Simulation summary

compound & space group & system & theory & remark & calculated E$_{g}$ [eV] & experiment \\
\hline
orthorhombic ordered Hf$_{0.5}$Zr$_{0.5}$WMo & Imm2, #44 & - & PBE+SOC & - & 0.00 & - \\
orthorhombic ordered LiCl$_{0.8}$Br$_{0.2}$ & Immm, #71 & 10 GPa & DFT (PBE) & - & 6.01 & - \\
PbGe5C6 & P3m1 & - & DFT (PBEsol) & - & 0.91 & - \\
trigonal ordered In$_{0.75}$Ga$_{0.25}$Te$_{0.5}$Se$_{0.5}$ & P3m1, #156 & - & HSE06@PBE & - & 0.80 & - \\
cubic ordered Al$_{2}$Mg$_{0.5}$Zn$_{0.5}$O$_{4}$ & F$\bar{4}$3m, #216 & under biaxial strain of +2% in the (111) plane & HSE06@PBE & - & 5.70 & - \\
orthorhombic TlBiMo$_{2}$O$_{6}$ & Pmm2, #25 & - & HSE06 hybrid DFT & - & 0.00 & - \\
tetragonal Mn$_{3}$Se$_{2}$ & P4mm, #99 & - & r2SCAN meta-GGA & - & 0.00 & - \\
zinc blende ZnSe & F$\bar{4}$3m, #216 & - & HSE06@PBE & - & 2.13 & band gap 2.6 eV (cubic) \\
hexagonal RbPb$_{2}$PBr$_{2}$ & P$\bar{6}$m2, #187 & - & r2SCAN meta-GGA & - & 0.56 & - \\
trigonal Au$_{3}$Cu$_{5}$Sn$_{8}$ & P$\bar{3}$m1, #164 & - & PW91 & - & 0.00 & - \\
Cd3S2Se & Imm2 & - & revPBE+D3 & - & 1.14 & - \\
hexagonal KHgSb & P6$_{3}$/mmc, #194 & - & PBEsol0 & doubtful: the step to a band edge, which was taken from another method's bands, may not hold here & 0.73 & band gap 0.2 eV (roughly, an indirect gap, at 10 K, by angle-resolved photoemission, on a single crystal) \\
hexagonal PbS & P6$_{3}$/mmc, #194 & - & DFT (PBE) & - & 1.44 & PbS (Fm-3m): band gap 0.41 eV (powder, diffuse reflectance) \\
tetragonal MgHfOs$_{2}$C$_{4}$ & P4mm, #99 & - & r2SCAN meta-GGA & - & 0.00 & - \\
rock salt CaO & - & 9 GPa & r2SCAN meta-GGA & - & 4.16 & CaO (rock-salt, Fm-3m) at ambient pressure: band gap 7.09 eV \\
AuSb3 & I4/mmm & - & DFT (PBEsol) & - & 0.00 & - \\
rhombohedral MoSeTe & R3m, #160 & - & GW (G₀W₀@PBE) & - & 0.80 & - \\
CsCl-type ZnLa & Pm-3m & - & r2SCAN meta-GGA & - & 0.00 & band gap 0 eV (B2, a metal, no gap) \\
monoclinic HfNb$_{2}$C$_{3}$ & C2/m, #12 & C2/m-type order, 39% pairs of dissimilar atoms & DFT (PBE) & - & 0.00 & - \\
Mg3Zn2S3Se2 & Cm & - & DFT (PBEsol) & - & 2.21 & - \\
tetragonal LaBi$_{2}$O$_{4}$Cl & P4/mmm, #123 & - & PBE0@PBE & - & 2.93 & LaBi2O4Cl (P21/c): band gap 2.79 eV (powder, optical absorption edge) \\
CoAgCu2Al6 & P3m1 & -1.6% uniaxial strain along [0001] & DFT (PBEsol) & - & 0.00 & - \\
orthorhombic ordered BaHf$_{0.25}$Zr$_{0.25}$Ti$_{0.5}$O$_{3}$ & Amm2, #38 & - & DFT (PBE) & - & 2.42 & - \\
rhombohedral ordered Sn$_{0.5}$Ge$_{0.5}$Se$_{0.5}$Te$_{0.5}$ & R3m, #160 & +3% axial strain in the [0001] direction & r2SCAN meta-GGA & - & 0.45 & - \\
Zn2As3I & C2/c & +1.5% uniaxial strain along [010] & HSE06@PBE & - & 1.55 & - \\
cubic Rb$_{2}$TlBiCl$_{6}$ & Fm$\bar{3}$m, #225 & - & SCAN & - & 2.09 & - \\
trigonal KPtS$_{6}$I & P312, #149 & +1.5% biaxial strain in (10$\bar{1}$0), no Poisson relaxation & DFT (PBEsol) & doubtful: the gap is so narrow that the bands may be crossed or inverted & 0.07 & - \\
orthorhombic ordered W$_{0.25}$Mo$_{0.75}$O$_{2}$ & Cmmm, #65 & - & RPBE & - & 0.00 & - \\
PHF2 & P212121 & +2% biaxial strain in the (001) plane & PBE0@PBE & - & 5.10 & - \\
zinc-blende GaAs & F-43m & -0.75% biaxial strain in the (110) plane & DFT (PBE) & - & 0.21 & unstrained GaAs (cubic, F-43m): band gap 1.42 eV (direct) \\
orthorhombic GeZrO$_{4}$ & Cmmm, #65 & +1% axial strain in the [010] direction & DFT-LDA & - & 1.29 & - \\
orthorhombic GaB$_{2}$N$_{3}$ & Imm2, #44 & - & GW (G₀W₀@PBEsol) & - & 4.17 & - \\